crystal	space group	case	functional	computed band gap [eV]	experiment
ordered MoS0.25Se0.75Te	Cm	-	LDA	0.52	-
C13H6Cl2N3O2	P21/c	-4.5% biaxial strain parallel to (001)	LDA	0.86	-
Co6Cu5Nb	Cmmm	at the lattice parameters of NbCo6Al5	HISS	0.00	-
LaSeF	P63/mmc	-	HSE06@PBE	2.81	band gap 2.81 eV (powder, diffuse reflectance)
ordered Mg0.25Hg0.5Zn0.25Te	R3m	-	WC	0.47	-
Hg6Mg2Sr	Immm	+2.4% biaxial strain parallel to (001)	PBEsol	0.00	-
AgCu2Ir3	P3m1	-	r2SCAN+rVV10	0.00	-
molybdenum diarsenide	C2/m	+2.4% biaxial strain parallel to (001)	SCAN+rVV10	0.00	unstrained MoAs2 (C2/m): band gap 0 eV (a metal, no gap)
HfPtS8Sn2	P2/m	at the lattice parameters of HfSn2PtSe8	HSE06+D3(BJ)	1.54	-
Ta7VC4	Pm	-	HSEsol	0.00	-
cinnabar (mercuric sulfide)	-	shear strain of +3% between the [1-100] and [11-20] directions	SCAN0	3.36	unstrained HgS (red HgS, P3121): band gap 2.1 eV
Br6SnTl2	Fm-3m	at the lattice parameters of Tl2SnCl6	HSE06	1.82	-